According to DFT-r2SCAN, Mg6Se5S (P-62m) has a harmonic average of the effective mass of holes over crystal directions of 0.502 m_e, a maximum zone-centre phonon frequency ω_max of the modelled cell of 381.3 1/cm and an energy relative to the composition-weighted average of MgSe and MgS in their P63/mmc forms of 6.273 meV atom⁻¹.

According to HISS, W5Mo (Cmmm) has a N(E) within ~0.4 eV of EF of 0.305 states/eV per atom.

At the DFT-HSE06 level, Fr2WOCl5 (I4mm) shows a bulk modulus of 9 GPa.

According to r2SCANh, LiNbO2 (lithium niobite) (P63/mmc) has a calculated E_gap of 2.39 eV.

According to DFT-PBEsol, Sr2WMoO8 (I-4) has a V/N of 14.4 Å3/atom.

At the DFT-PBEsol level, rock-salt YN (Fm-3m) (+3% uniaxial strain along [001]) shows a minimum optical phonon frequency ω_min at the Γ point (imaginary modes negative) of -89.70 1/cm.

At the DFT (LDA) level, Ga2Al2BP5 (R3m) shows a V/N of 18.2 Å3/atom.

At the DFT-r2SCAN level, LiSr2CuO4 (P4/mmm) shows a harmonic average of the effective mass of holes over crystal directions of 1.039 m_e.

In the lab, Mo3Ge (Pm-3n) shows a band gap of 0 eV (a metal, no gap). According to DFT-HSE06, Mo3Ge (P4/mmm) has a calculated E_gap of 0.00 eV.

At the AM05 level, Na2TlPBr6 (R-3) shows a calculated minimum vertical band gap of 1.961 eV.

Experiment gives unstrained ZnS (zincblende, F-43m) a thermal conductivity of 26 W/(m K) (300 K). At the PET-MAD-S 1.6 (machine-learned potential) level, zinc-blende ZnS (F-43m) (uniaxial [110] strain of +3%) shows a directionally averaged lattice thermal conductivity κL at 300 K of 33.07 W/(m·K) and a lattice thermal conductivity (κxx + κyy + κzz)/3 at 300 K with one isotope per element of 36.51 W/(m·K).

At the DFT-PBEsol level, Zr6CuIn (Pm-3) shows a bulk modulus of 109 GPa.

At the r2SCAN+D4 level, PNO (I212121) (uniaxial [100] strain of +0.8%) shows a V/N of 12.3 Å3/atom.

According to DFT-r2SCAN, Zn2SnTe2Se2 (P2) (at p = 2 GPa) has a V/N of 27.6 Å3/atom.

Experiment gives Si0.5Ge0.5 (diamond-type random alloy, Fd-3m) a highest zone-centre phonon of 490 cm⁻¹ (film, 300 K, Raman scattering). At the Tersoff (force field) level, SiGe (P3m1) (remark: without LO-TO splitting) shows an ω_max(Γ) of 447 1/cm.

According to SevenNet-l3i5 (machine-learned potential), Ga4Al3P3Sb4 (R3m) has a bulk modulus of 54 GPa.

At the rSCAN level, LaCo2Si (R-3m) (remark: doubtful: it includes the strain energy of another functional's geometry) shows a ΔHf of -0.35 eV atom⁻¹.

Experiment gives AlP (F-43m) a zone-centre TO phonon of 13.2 THz. At the DFT-PBEsol level, AlP (aluminium phosphide) (I4mm) (remark: without LO-TO splitting) shows an ω_max(Γ) of 371 1/cm.

According to PET-OMAD-S (machine-learned potential), CaAgSb (P63mc) has a ΔHf of -0.73 eV atom⁻¹.

According to DFT-HSE06, FePt2Hg (P4/mmm) has a net magnetic moment μ of 1.04 μ_B/atom.

At the DFT-PBEsol level, Ga2AsN (Pmc21) shows a crystallographic density Dx of 5.811 g cm⁻³, a mean NN distance of 2.096 Å, a mean N–neighbor distance (4 nearest neighbors) of 2.012 Å and a mean As–neighbor distance (4 nearest neighbors) of 2.411 Å.

According to r2SCAN+D3(BJ)-ATM, BaAu2O4 (I41/a) (uniaxial [001] strain of +2.4%) has a minimum optical phonon frequency ω_min at the Γ point (imaginary modes negative) of 88.37 1/cm, a mean electronic dielectric constant ε∞ of 5.984 and a directionally averaged long-wavelength refractive index of 2.446.

According to DFT-HSE06, Y2Se3 (P-3m1) has a minimum optical phonon frequency ω_min at the Γ point (imaginary modes negative) of 74.58 1/cm.

According to SCAN+rVV10, TiMo7 (P4/mmm) has a N(E) within ~0.2 eV of EF of 0.478 states/eV per atom.

According to r2SCAN+D3(BJ)-ATM, InAl4P2N3 (R3m) has a V/N of 14.9 Å3/atom.

At the DFT-PBEsol level, Fe2SiGe (P4/mmm) shows a bulk modulus of 233 GPa.

At the DFT (LDA) level, NaRhS2 (R-3m) shows a calculated minimum vertical band gap of 0.972 eV.

According to DFT-r2SCAN, GaAlAs2 (C2/m) (using the GaAlP2 cell parameters) has a calculated E_gap of 0.32 eV.

According to optB88-vdW, La2PtTe (R-3m) has a minimum optical phonon frequency ω_min at the Γ point (imaginary modes negative) of 72.62 1/cm.

At the DFT (LDA) level, Ba2CaSiO5 (P-42m) shows a V/N of 15.8 Å3/atom.

At the DFT-r2SCAN level, Y2SiS (R-3m) shows a V/N of 23.4 Å3/atom.

According to HSEsol, TiZnGa (P-6m2) has a V/N of 14.7 Å3/atom.